First-principles data

ordered Mg0.4Zn0.6Se0.2Te0.8 (space group #44) by PET-MAD-S 1.6 (machine-learned potential) (remark: without LO-TO splitting) -> highest zone-center phonon 315 cm⁻¹
SnGe4C (space group #4) by MACE-MPA-0 (machine-learned potential) (remark: without LO-TO splitting) -> highest zone-center phonon 472 cm⁻¹
CuRu3 (space group #166) by SevenNet-l3i5 (machine-learned potential) (remark: without LO-TO splitting) -> highest zone-center phonon 256 cm⁻¹
SrHfC3N6 (space group #146) by GGA-PBEsol (remark: without LO-TO splitting) -> highest zone-center phonon 2090 cm⁻¹
ordered Cd0.75Hg0.25Se0.5Te0.5 (space group #156) by SevenNet-l3i5+D3(BJ) (machine-learned potential) (remark: without LO-TO splitting) -> highest zone-center phonon 182 cm⁻¹
BeAu2 (space group #139) by optB88-vdW (remark: doubtful; without LO-TO splitting) -> highest zone-center phonon 558 cm⁻¹
FePd3 (space group #47) by WC (remark: without LO-TO splitting) -> highest zone-center phonon 221 cm⁻¹
Li4InVO6 (space group #8) by PET-OMat-S (machine-learned potential) (remark: without LO-TO splitting) -> highest zone-center phonon 818 cm⁻¹
TiO2 (space group #137), at 8 GPa by GGA-PBEsol (remark: without LO-TO splitting) -> highest zone-center phonon 715 cm⁻¹; vs experiment: TiO2 (rutile, P42/mnm) at ambient pressure: highest zone-centre phonon 826 cm⁻¹ (Raman-active B2g mode)
rock salt NbC, +2.25% biaxial strain in the (001) plane by GGA-PBE (remark: without LO-TO splitting) -> highest zone-center phonon 542 cm⁻¹; vs experiment: unstrained NbC (Fm-3m): zone-centre TO phonon 17 THz (zone-centre optical mode, TO and LO not distinguished)
AgP2BiSe6, nanosheet by revPBE+D3(BJ) (remark: without LO-TO splitting) -> highest zone-center phonon 444 cm⁻¹
WTe2, nanosheet by MACE-MPA-0 (machine-learned potential) (remark: without LO-TO splitting) -> highest zone-center phonon 234 cm⁻¹
ZnPbSeTe (space group #156) by GGA-PBE (remark: without LO-TO splitting) -> highest zone-center phonon 188 cm⁻¹
ScPO4 (space group I-4), on the lattice of AlPO4 by r²SCAN (remark: without LO-TO splitting) -> highest zone-center phonon 1034 cm⁻¹
LiNa2CuSe2 (space group #187), -0.5% biaxial strain in the (0001) plane by GGA-PBEsol (remark: without LO-TO splitting) -> highest zone-center phonon 469 cm⁻¹
rock salt InN, at 12 GPa by GGA-PBEsol (remark: without LO-TO splitting) -> highest zone-center phonon 337 cm⁻¹; vs experiment: InN (F-43m): highest zone-centre phonon 457 cm⁻¹ (film, Raman scattering)
CaI2 (space group Pnnm), +1.6% uniaxial strain along [010] by r²SCAN (remark: without LO-TO splitting) -> highest zone-center phonon 189 cm⁻¹
tetragonal BaTiO3 (space group #99) by GGA-PBE (remark: without LO-TO splitting) -> highest zone-center phonon 572 cm⁻¹; vs experiment: highest zone-centre phonon 519 cm⁻¹ (polycrystal, Raman)
BN (space group #187), +2% biaxial strain in the (0001) plane, other dimensions held by rev-vdW-DF2 (remark: without LO-TO splitting) -> highest zone-center phonon 1242 cm⁻¹; vs experiment: unstrained BN (hexagonal layered (h-BN), P63/mmc): highest zone-centre phonon 1365 cm⁻¹ (powder, Raman spectroscopy)
CdTe (space group #181) by GGA-PBEsol (remark: without LO-TO splitting) -> highest zone-center phonon 170 cm⁻¹; vs experiment: CdTe (F-43m): highest zone-centre phonon 141 cm⁻¹ (Raman scattering)
Nb2W3C2N3 (space group #187) by MACE-MPA-0 (machine-learned potential) (remark: without LO-TO splitting) -> highest zone-center phonon 469 cm⁻¹
SnCuO2 (space group #99) by PBE+D3(BJ) (remark: without LO-TO splitting) -> highest zone-center phonon 531 cm⁻¹
ordered RuGe0.25Si0.75 (space group #146) by SevenNet-0 (machine-learned potential) (remark: without LO-TO splitting) -> highest zone-center phonon 347 cm⁻¹
wurtzite ZnSe (space group #186) by PBEsol+D3 (remark: without LO-TO splitting) -> highest zone-center phonon 239 cm⁻¹; vs experiment: ZnSe (zinc blende, F-43m): highest zone-centre phonon 205 cm⁻¹ (powder, 300 K, Raman scattering)
In4TeSe2S (space group R3m) by LDA (remark: without LO-TO splitting) -> highest zone-center phonon 255 cm⁻¹
Sr3Mo2O9 (space group #167) by PET-MAD-S 1.6 (machine-learned potential) (remark: without LO-TO splitting) -> highest zone-center phonon 856 cm⁻¹
CdSnO3 (space group C2/m) by MACE-MPA-0 (machine-learned potential) (remark: without LO-TO splitting) -> highest zone-center phonon 670 cm⁻¹
L12 PtFe3 by GGA-PBE (remark: without LO-TO splitting) -> highest zone-center phonon 271 cm⁻¹
K4PCl (space group #187) by GGA-PBE (remark: without LO-TO splitting) -> highest zone-center phonon 187 cm⁻¹
La2AuGe3Si3 (space group #38) by SevenNet-0 (machine-learned potential) (remark: without LO-TO splitting) -> highest zone-center phonon 356 cm⁻¹
GeSi3 (space group R3m), +3% biaxial strain in the (0001) plane, other dimensions held by PET-OMat-S (machine-learned potential) (remark: without LO-TO splitting) -> highest zone-center phonon 461 cm⁻¹; vs experiment: Si0.75Ge0.25 (diamond-type random alloy, Fd-3m): highest zone-centre phonon 502 cm⁻¹ (film, 300 K, Raman scattering)
PdTe2 (space group P-3m1), +3.6% biaxial strain in the (0001) plane, other dimensions held by CHGNet 0.3.0 (machine-learned potential) (remark: without LO-TO splitting) -> highest zone-center phonon 138 cm⁻¹